DFT results

| compound | symmetry | case | functional | result | experimental value |
|---|---|---|---|---|---|
| ScYO3 | R3c | on the lattice of ScBiO3 | DFT (PBEsol) | frequency of the lowest Γ-point optical mode (negative values denote imaginary frequencies) 150.5 1/cm | - |
| 2H-SiC | P63mc | -2% biaxial strain in the (11-20) plane | MACE-MPA-0 (machine-learned potential) | volume per atom 10.3 A^3/atom | unstrained SiC (P63mc): volume 10.34 Å³/atom (diffraction) |
| NbInBi | Cc | - | DFT (PBE) | volume per atom 24.1 A^3/atom | - |
| Ta2NbSi6 | C222 | under an applied pressure of 7.5 GPa | WC | electronic DOS g(E_F) 0.342 states/eV per atom | - |
| LuCo3B2 | P6/mmm | - | r2SCAN meta-GGA | volume per atom 10.4 A^3/atom | volume 10.77 Å³/atom (diffraction) |
| SnGeSSe | Pmc2_1 | - | rVV10 | lattice parameter a 3.964 angstrom; b 4.619 angstrom; length of lattice vector c 11.17 angstrom; theoretical density 4.912 g/cm^3; average nearest-neighbour interatomic distance 2.602 angstrom | - |
| W2GeSi3 | Pm | uniaxially strained by +3% along [001], zero transverse strain | DFT (PBEsol) | theoretical VBM–CBM gap 0.00 eV | - |
| RuCo3Si4 | R3 | +1.5% isotropic strain within the (0001) plane | DFT (PBEsol) | magnetic moment 0.05 Bohr magnetons per atom | - |
| BaSrCdAs2 | P3m1 | - | DFT (PBE) | frequency of the lowest Γ-point optical mode (negative values denote imaginary frequencies) 48.03 1/cm | - |
| KTlI2 | P4/mmm | - | MACE-MPA-0 (machine-learned potential) | isotropic shear modulus μ (Hill approximation) 6.60 GPa; modulus of elasticity (Hill average) 17.11 GPa; elastic stiffness coefficient c11 30.12 GPa; elastic stiffness coefficient c12 6.14 GPa; elastic stiffness coefficient c13 6.26 GPa; elastic stiffness coefficient c33 28.85 GPa | - |
| Mo2SeS3 | - | nanosheet, ε = +1.6% along the shortest lattice translation, zero transverse strain | DFT (PBEsol) | conduction-band effective mass 0.46 m0 | - |
| CuIn | Pm-3m | - | SCAN | volume per atom 16.8 A^3/atom | - |
| TiRh | P4/mmm | -2% isotropic strain within the (110) plane | PET-OMAD-S (machine-learned potential) | energy relative to the unstrained structure 8.006 meV per atom; average in-plane stress (tensile positive) -4.497 GPa | - |
| TaNbAsP | Imm2 | - | SCAN | electronic density of states near the Fermi level (within about 0.2 eV) 0.142 states/eV per atom | - |
| wurtzite AlN | P63mc | - | HSE06 hybrid DFT | theoretical VBM–CBM gap 5.60 eV | band gap 6.2 eV (2H, 300 K) |
| CaMnN2 | P63/mmc | +1.5% biaxial strain in the (11-20) plane, other dimensions held | DFT (PBE) | largest single-site spin moment (m_max) 2.881 μ_B; energy relative to the unstrained structure 5.830 meV per atom; average in-plane stress (tensile positive) 5.871 GPa | - |